DFT results

compound, symmetry, case, functional, remark, highest zone-center phonon [cm⁻¹], experiment
KBiSe2, No. 160, -, r2SCAN, without LO-TO splitting, 160, -
Pd2RhIn3, No. 164, -, HSE06, without LO-TO splitting, 160, -
In2TeS4, C2/m, -, rev-vdW-DF2, without LO-TO splitting, 332, -
Cs2RbWF6, No. 225, -, PBEsol, without LO-TO splitting, 529, -
2H-WSe2, P63/mmc, +1.5% shear strain between [11-20] and [0001], LDA, without LO-TO splitting, 310, unstrained WSe2 (P63/mmc): highest zone-centre phonon = 310 cm⁻¹ (resonant Raman scattering)
BaSn3O4, No. 190, -, PBEsol, without LO-TO splitting, 609, -
Zr3RhAl3Ge2, No. 189, -, PET-OMat-S (machine-learned potential), without LO-TO splitting, 344, -
ordered Sn0.25Ge0.625Si0.125, No. 156, -, GFN1-xTB (tight binding), without LO-TO splitting, 372, -